First-principles data

Calculations on Ga4Al4N5P3 in Pm with DFT-PBE yield an a-axis lattice constant of 4.784 Å, a lattice constant b of 3.439 Å, a lattice constant c of 13.97 Å, a theoretical density of 3.971 g/cm^3, an average distance from each atom to its closest neighbor of 2.008 Å and a lattice angle β of the conventional cell of 90.32 deg.

Calculations on stishovite (SiO2) (+1.5% uniaxial strain along [110]) with DFT-PBEsol yield an a-axis lattice constant of 4.228 Å, a lattice constant c of 2.673 Å, a theoretical density of 4.177 g/cm^3, an average distance from each atom to its closest neighbor of 1.767 Å, a minimum first-shell distance around Si of 1.762 Å and a largest Si–ligand distance in the first coordination shell of 1.847 Å. In the lab, SiO2 (stishovite, P42/mnm) shows a density of 4.29 g/cm³ (quenched, zero pressure). In the lab, unstrained SiO2 (P42/mnm) shows a = 4.18, c = 2.667 Å (diffraction).

With DFT-r2SCAN, we obtain for epsilon-TaN in P-62m an a-axis lattice constant of 5.210 Å, a lattice constant c of 2.913 Å, a theoretical density of 14.18 g/cm^3, an average distance from each atom to its closest neighbor of 2.085 Å, a minimum first-shell distance around Ta of 2.043 Å and a largest Ta–ligand distance in the first coordination shell of 2.168 Å. Experimentally, it has a = 5.196, c = 2.911 Å (diffraction) and a density of 13800 kg/m³, or 13.8 g/cm³ (ε, hexagonal).

Calculations on tetragonal PbTiO3 with DFT-r2SCAN yield an a-axis lattice constant of 3.867 Å, a lattice constant c of 4.363 Å, a theoretical density of 7.714 g/cm^3, an average distance from each atom to its closest neighbor of 1.994 Å, a minimum first-shell distance around O of 1.761 Å and a largest O–ligand distance in the first coordination shell of 1.977 Å. As measured, PbTiO3 (P4mm) has a = 3.902, c = 4.147 Å (tetragonal) and a density of 7.9 g/cm³ (single crystal).

Calculations on InLiH2F2 in R3m (at 8 GPa) with DFT-PBEsol yield an a-axis lattice constant of 3.793 Å, a lattice constant c of 13.95 Å, a theoretical density of 4.638 g/cm^3, an average distance from each atom to its closest neighbor of 1.849 Å and an avg. NN distance at the In site (8 neighbors) of 2.152 Å.

Calculations on ReSSe in P63mc with PBE+D3(BJ) yield an a-axis lattice constant of 3.134 Å, a lattice constant c of 12.60 Å, a theoretical density of 9.207 g/cm^3 and an average distance from each atom to its closest neighbor of 2.434 Å.

Calculations on Ga4AlAsPSb3 in Cm (+1.5% uniaxial strain along [001]) with DFT-PBE yield an a-axis lattice constant of 14.00 Å, a lattice constant b of 4.217 Å, a lattice constant c of 10.51 Å, a theoretical density of 4.797 g/cm^3, an average distance from each atom to its closest neighbor of 2.539 Å and a minimum first-shell distance around As of 2.524 Å.

With DFT-PBE, we obtain for GaAl5P5As in Cm an a-axis lattice constant of 17.07 Å, a lattice constant b of 3.921 Å, a lattice constant c of 7.841 Å, a theoretical density of 2.823 g/cm^3, an average distance from each atom to its closest neighbor of 2.389 Å and a lattice angle β of the conventional cell of 103.3 deg.

Calculations on TiZr2TaSe8 in C2/m (+0.75% biaxial strain in the (100) plane) with PBE+D3(BJ) yield an a-axis lattice constant of 24.78 Å, a lattice constant b of 3.624 Å, a lattice constant c of 6.279 Å, a theoretical density of 6.349 g/cm^3, an average distance from each atom to its closest neighbor of 2.631 Å and a minimum first-shell distance around Se of 2.588 Å.

With DFT-PBEsol, we obtain for Fe3NiB4 in Pmn21 an a-axis lattice constant of 2.945 Å, a lattice constant b of 10.61 Å, a lattice constant c of 3.949 Å, a theoretical density of 7.253 g/cm^3, an average distance from each atom to its closest neighbor of 1.947 Å and a minimum first-shell distance around B of 1.786 Å.

Calculations on MgCu2SnS4 in I-4 with DFT-PBEsol yield an a-axis lattice constant of 5.430 Å, a lattice constant c of 11.02 Å, a theoretical density of 4.072 g/cm^3, an average distance from each atom to its closest neighbor of 2.325 Å, a minimum first-shell distance around Sn of 2.442 Å and a largest Sn–ligand distance in the first coordination shell of 2.442 Å.

Calculations on ilmenite NaBiO3 in R-3 with DFT-PBE yield an a-axis lattice constant of 5.673 Å, a lattice constant c of 16.28 Å, a theoretical density of 6.146 g/cm^3 and an average distance from each atom to its closest neighbor of 2.182 Å. In the lab, it shows a = 5.56, c = 16.02 Å (diffraction) and a density of 6.5 g/cm³ (given as relative density).